{"formula": "In₃Y", "sg": "P6₃/mmc", "xc": "r²SCAN", "remark": "doubtful", "DOS within ~0.2 eV of EF [states/eV per atom]": 0.399}
{"formula": "Cu₂NiP₄PtSr₄", "sg": "Imm2", "xc": "WC", "remark": "doubtful", "DOS within ~0.4 eV of EF [states/eV per atom]": 0.341}
{"formula": "Al₃In₂P₄Sb", "sg": "R3m", "case": "+2% biaxial strain in the (11-20) plane", "xc": "r²SCAN", "energy relative to the unstrained structure [meV/atom]": 8.943, "⟨σ∥⟩ (tension positive) [GPa]": 2.888}
{"formula": "Bi₂O₄Sr", "sg": "C2/m", "case": "+0.75% biaxial strain in the (100) plane", "xc": "rVV10", "calculated direct gap Eg,dir [eV]": 2.416}
{"formula": "Ba3MoO6", "sg": "C2/m", "xc": "GGA-PBEsol", "frequency of the lowest Γ-point optical mode (negative values denote imaginary frequencies) [cm-1]": 57.14, "average high-frequency dielectric constant": 4.949, "orientationally averaged refractive index in the long-wavelength limit": 2.225}
{"formula": "Al₂FeSi", "sg": "P6₃/mmc", "xc": "r²SCAN", "formation energy from the elements [eV per atom]": -0.24}
{"formula": "GePtZr", "sg": "F4̄3m", "case": "-1.5% biaxial strain in the (001) plane", "measured": "unstrained GePtZr (Pnma): volume 16.91 Å³/atom (295 K, diffraction)", "xc": "PET-OMat-S (machine-learned potential)", "V/N [Å3/atom]": 19.7}
{"formula": "Ga2AlNP2", "sg": "Imm2", "case": "-1% biaxial strain in the (001) plane", "xc": "DFT-LDA", "energy relative to the unstrained structure [meV/atom]": 1.839, "⟨σ∥⟩ (tension positive) [GPa]": -1.778}
{"formula": "RuTaTi₂", "sg": "P4/mmm", "xc": "WC+SOC", "DOS within ~0.2 eV of EF [states/eV per atom]": 0.887, "⟨vF⟩ [10⁵ m/s]": 3.717}
{"formula": "AgBaS₂SeY", "sg": "Cmcm", "xc": "PET-MAD-S 1.6 (machine-learned potential)", "formation energy from the elements [eV per atom]": -1.88}
{"formula": "InIrMgTi", "sg": "F4̄3m", "xc": "N12", "remark": "doubtful", "average high-frequency dielectric constant": 22.47, "orientationally averaged refractive index in the long-wavelength limit": 4.740}
{"formula": "cadmoselite (cadmium selenide)", "measured": "volume 28.05 Å³/atom (diffraction)", "xc": "GGA-PBEsol", "V/N [Å3/atom]": 28.1}
{"formula": "Ag₃NbS₃Se", "sg": "R3m", "xc": "GGA-PBEsol", "frequency of the lowest Γ-point optical mode (negative values denote imaginary frequencies) [cm-1]": 48.58, "average high-frequency dielectric constant": 5.557, "direction-averaged lattice contribution to the thermal conductivity at 300 K [W/m-K]": 3.359, "in-plane (⊥ c) lattice thermal conductivity at 300 K [W/m-K]": 3.264, "lattice thermal conductivity κL along c at 300 K [W/m-K]": 3.551, "direction-averaged lattice contribution to the thermal conductivity at 300 K with every element isotopically pure [W/m-K]": 3.373}
{"formula": "Ba₂CdGa₂O₆", "sg": "C2/m", "xc": "HISS", "remark": "without LO-TO splitting", "highest-frequency Γ mode without LO–TO splitting [cm-1]": 787}
{"formula": "CuHfPd₃Zn", "sg": "R3m", "xc": "HSE", "frequency of the lowest Γ-point optical mode (negative values denote imaginary frequencies) [cm-1]": -78.35}
{"formula": "RbK2AgO2", "sg": "I4/mmm", "xc": "r²SCAN", "V/N [Å3/atom]": 23.1}
{"formula": "BiInO₄", "sg": "Cmmm", "case": "-0.75% biaxial strain in the (001) plane", "xc": "HISS", "calculated energy band gap [eV]": 2.25}
{"formula": "LiMgPdSn-type CoCrFeGe", "xc": "r²SCAN", "frequency of the lowest Γ-point optical mode (negative values denote imaginary frequencies) [cm-1]": 229.3}
{"formula": "Pb₃S₂Se₂Zn", "sg": "R3m", "xc": "TASK", "direction-averaged hole mass mh (harmonic mean) [mₑ]": 0.514}
{"formula": "InLaSiZn₂", "sg": "I4mm", "xc": "optB88-vdW", "DOS within ~0.2 eV of EF [states/eV per atom]": 0.360}
{"formula": "Nb₂PdPt", "sg": "P4/mmm", "xc": "HSE", "formation energy from the elements [eV per atom]": -0.59}
{"formula": "La2NiInC", "sg": "P4/mmm", "xc": "r²SCAN", "V/N [Å3/atom]": 22.6}
{"formula": "Li₂Sc₃Zn", "sg": "P4/mmm", "xc": "GGA-PBEsol", "B0 [GPa]": 46}
{"formula": "AgF₅Fr", "sg": "C2/m", "xc": "PET-MAD-S 1.6 (machine-learned potential)", "formation energy from the elements [eV per atom]": -1.75}
{"formula": "CdCoCu₄O₆", "sg": "Pmm2", "xc": "GGA-PBEsol", "remark": "not the ground state", "density [g/cc]": 6.661, "average nearest-neighbor distance ⟨dNN⟩ [Å]": 1.935, "unit-cell parameter b [Å]": 9.766}
{"formula": "LaO₁₂Ta₂Y₄", "sg": "Cm", "xc": "GGA-PBEsol", "polycrystalline transverse sound velocity [km/s]": 3.182, "Debye temperature ΘD from the average sound velocity [K]": 444.3}
{"formula": "AlGa₂N₅Sc₂", "sg": "R3m", "xc": "r²SCAN+D3(BJ)", "conduction-band effective mass [mₑ]": 0.52}
{"formula": "Be₂Li₃NaS₄", "sg": "Cm", "case": "at 4 GPa", "xc": "PET-OMAD-S (machine-learned potential)", "remark": "without LO-TO splitting", "highest-frequency Γ mode without LO–TO splitting [cm-1]": 634}
{"formula": "Au2N2C2SO", "sg": "Pm", "xc": "rVV10", "frequency of the lowest Γ-point optical mode (negative values denote imaginary frequencies) [cm-1]": 46.48}
{"formula": "Co₂PdY₃", "sg": "P4/mmm", "xc": "optB86b-vdW", "DOS within ~0.4 eV of EF [states/eV per atom]": 0.624, "spin polarisation in the vicinity of the Fermi level [%]": -4.46, "maximum spin magnetic moment on a single atom [Bohr magnetons]": 0.870}
{"formula": "HgMg₂S₃", "sg": "Cc", "xc": "HSE", "density [g/cc]": 4.037, "average nearest-neighbor distance ⟨dNN⟩ [Å]": 2.467, "unit-cell edge length a [Å]": 7.029, "unit-cell parameter b [Å]": 12.17, "c lattice constant [Å]": 7.051, "cell angle beta (conventional cell) [°]": 109.6}
{"formula": "Hf₂Ru₃Sn", "sg": "P3̄m1", "xc": "GGA-PBEsol", "formation energy from the elements [eV per atom]": -0.68}